Simulation summary

Lu3ScBi4 [Pm-3m] / anisotropic Eliashberg theory in PBEsol / superconducting critical temperature Tc (anisotropic Migdal–Eliashberg) 0.0 K
K-Pb compound KPb2 [#227] / anisotropic Eliashberg theory in PBEsol / superconducting critical temperature Tc (anisotropic Migdal–Eliashberg) 2.0 K
Sc2RuZn3 [R-3m] / anisotropic Eliashberg theory in PBEsol / superconducting critical temperature Tc (anisotropic Migdal–Eliashberg) 0.4 K
La3SbN [#221] / anisotropic Eliashberg theory in PBEsol / superconducting critical temperature Tc (anisotropic Migdal–Eliashberg) 5.0 K
Ta2V3Os [R-3m] / anisotropic Eliashberg theory in PBEsol / superconducting critical temperature Tc (anisotropic Migdal–Eliashberg) 0.3 K
rock-salt HgPo / anisotropic Eliashberg theory in PBEsol / superconducting critical temperature Tc (anisotropic Migdal–Eliashberg) 4.3 K
Hf-Ru-Pd compound Hf4RuPd [#123] / anisotropic Eliashberg theory in PBEsol / superconducting critical temperature Tc (anisotropic Migdal–Eliashberg) 0.5 K
Ti-Al compound Ti3Al [#194] / anisotropic Eliashberg theory in PBEsol / superconducting critical temperature Tc (anisotropic Migdal–Eliashberg) 0.0 K
Sc-Rh-Pd-Pb compound ScRhPdPb [#119] / anisotropic Eliashberg theory in PBEsol / superconducting critical temperature Tc (anisotropic Migdal–Eliashberg) 0.1 K
La4Yb [R-3m] / anisotropic Eliashberg theory in PBEsol / superconducting critical temperature Tc (anisotropic Migdal–Eliashberg) 10.3 K
calcium iridium silicide (CaIrSi3) [#107] / anisotropic Eliashberg theory in PBEsol / superconducting critical temperature Tc (anisotropic Migdal–Eliashberg) 2.3 K; vs measured: superconducting temperature 3.6 K (from the specific heat's onset, on a multiphase polycrystal)
calcium carbide (CaC) [#12] / anisotropic Eliashberg theory in PBEsol / superconducting critical temperature Tc (anisotropic Migdal–Eliashberg) 0.2 K
Na-Au compound NaAu [#166] / anisotropic Eliashberg theory in PBEsol / superconducting critical temperature Tc (anisotropic Migdal–Eliashberg) 0.0 K
AgTe2 [Pa-3] / anisotropic Eliashberg theory in PBEsol / superconducting critical temperature Tc (anisotropic Migdal–Eliashberg) 4.2 K
LiCoTe2 [P-3m1] / anisotropic Eliashberg theory in PBEsol / superconducting critical temperature Tc (anisotropic Migdal–Eliashberg) 0.0 K
vanadium rhenium silicide (V3Re4Si) [#166] / anisotropic Eliashberg theory in PBEsol / superconducting critical temperature Tc (anisotropic Migdal–Eliashberg) 1.6 K
actinium thorium bismuth antimonide (AcThBiSb) [#160] / anisotropic Eliashberg theory in PBEsol / superconducting critical temperature Tc (anisotropic Migdal–Eliashberg) 0.0 K
LiPd2H2 [P-3m1] / anisotropic Eliashberg theory in PBEsol / superconducting critical temperature Tc (anisotropic Migdal–Eliashberg) 0.0 K
bismuth nickel telluride (BiNiTe) [#198] / anisotropic Eliashberg theory in PBEsol / superconducting critical temperature Tc (anisotropic Migdal–Eliashberg) 0.0 K
LuSbTe [#129] / anisotropic Eliashberg theory in PBEsol / superconducting critical temperature Tc (anisotropic Migdal–Eliashberg) 0.0 K
Sr-Cu-Ga compound SrCu2Ga [#166] / anisotropic Eliashberg theory in PBEsol / superconducting critical temperature Tc (anisotropic Migdal–Eliashberg) 0.4 K
Y2MgTlPb2 [Immm] / anisotropic Eliashberg theory in PBEsol / superconducting critical temperature Tc (anisotropic Migdal–Eliashberg) 0.2 K
Ac3CaP2Te2 [#166] / anisotropic Eliashberg theory in PBEsol / superconducting critical temperature Tc (anisotropic Migdal–Eliashberg) 0.0 K
Ti-Ir-Pb compound Ti6IrPb [#200] / anisotropic Eliashberg theory in PBEsol / superconducting critical temperature Tc (anisotropic Migdal–Eliashberg) 4.7 K